1. cubic Laves phase cerium dialuminide: DFT (r2SCAN) volume 21.3 Å³/atom; vs measured: volume = 21.74 Å³/atom (diffraction)
2. orthorhombic dineodymium trisulfide: DFT (r2SCAN) volume 23.9 Å³/atom